DFT results

- monoclinic Ta₂VC₃ (C2/m), Immm order: r2SCAN N(E) within ~0.4 eV of EF 0.439 states/eV per atom
- wurtzite GaN (P63mc), on the lattice of AlN: HSE06 calculated direct gap Eg,dir 3.734 eV [lab value: unstrained GaN (wurtzite, P63mc): band gap 3.42 eV]
- AlSb (aluminium antimonide): LDA calculated bandgap 1.12 eV [lab value: band gap 1.63 eV (300 K, bulk)]
- monoclinic TiPtTe₄ (P2/m): PBE+D3(BJ) N(E) within ~0.2 eV of EF 0.590 states/eV per atom, degree of spin polarisation around EF 19.73 %, largest local spin magnetic moment μ_spin 0.190 Bohr magnetons
- CaZn3O4 (P3m1): PBEsol+D3 orientationally averaged effective hole mass (harmonic average) 1.176 m_e
- hexagonal Cd₂Bi (P6/mmm): r2SCAN mean atomic volume 26.4 A^3/atom
- tetragonal LiScCoH₅ (P4/nmm), +1.5% biaxial strain in the (001) plane: TPSS calculated bandgap 0.22 eV
- Ni5Ge2Si3 (P4/mmm): SevenNet-0 (machine-learned potential) (remark: doubtful: it relaxed to a cell whose proportions differ from the given one's by over 8%) lowest zone-centre optic mode frequency (negative when imaginary) 28.90 cm^-1
- monoclinic In₂AuSb₃ (Cm), P1 order: PET-OMat-S (machine-learned potential) energy relative to the Imm2 ordering -6.927 meV/atom
- beta-tungsten diphosphide, +1% biaxial strain in the (100) plane: PBEsol calculated bandgap 0.00 eV [lab value: unstrained WP2 (Cmc21): band gap 0 eV (a metal, no gap)]
- tetragonal BaSrHf₂O₆ (I4̄2m), +2% biaxial strain in the (110) plane: PBEsol mean atomic volume 14.3 A^3/atom
- rhombohedral Cd₂AsBr (R3̄m): PBE N(E) within ~0.2 eV of EF 0.217 states/eV per atom, mean carrier speed at the Fermi energy 5.733 10⁵ m/s
- Y3GaO6 (Cmc21), +0.5% uniaxial strain along [001]: PBEsol a-axis length 8.780 Å, unit-cell edge length b 11.01 Å, lattice parameter c 5.407 Å, density ρ 5.495 g cm⁻³, ⟨dNN⟩ 2.031 Å, shortest center-to-vertex distance in the Ga coordination polyhedron 1.841 Å [lab value: Y3GaO6 (Cmc21): a = 8.843, b = 11.098, c = 5.398 Å (powder, 295 K, X-ray diffraction, on the paper's own axes)]
- SnGe (I212121): GFN1-xTB (tight binding) mean atomic volume 28.2 A^3/atom
- HfZrSnS6 (P3m1), +1.5% biaxial strain in the (0001) plane: PBE+D3(BJ) elastic strain energy 4.655 meV/atom, direction-averaged in-plane stress σip (positive for tension) 2.290 GPa
- NiAgIn2 (C2/m): PBE N(E) within ~0.4 eV of EF 0.398 states/eV per atom
- hexagonal TaWMoP₃ (P6̄m2), P-6m2 order with 14% unlike pairs: PBEsol N(E) within ~0.4 eV of EF 0.406 states/eV per atom, maximum zone-centre phonon frequency ω_max of the modelled cell 444.2 cm^-1, energy relative to the P3m1 ordering -0.703 meV/atom
- CdHgZn3S5 (R3m), +0.8% biaxial strain in the (0001) plane: WC calculated bandgap 0.83 eV
- monoclinic VPtTe₄ (P2/m): LDA net magnetization 0.26 μB per atom
- O1-nickel(IV) oxide, -0.75% biaxial strain in the (0001) plane: PBE+D3(BJ) (remark: doubtful) mean electronic dielectric constant ε∞ 12.64
- Ta2Br (C2/m): LDA N(E) within ~0.2 eV of EF 0.778 states/eV per atom, mean carrier speed at the Fermi energy 3.700 10⁵ m/s
- monoclinic CuNbO₂S (Cc): PBEsol mean atomic volume 13.2 A^3/atom
- WSeTe, two-dimensional (2D) nanosheet, -0.5% uniaxial strain along a shortest lattice vector: Stillinger-Weber (force field) elastic strain energy 0.266 meV/atom, uniaxial stress (tension positive) -0.511 N/m
- Cd3In2GeO8 (Cm): MACE-MPA-0 (machine-learned potential) bulk modulus B0 113 GPa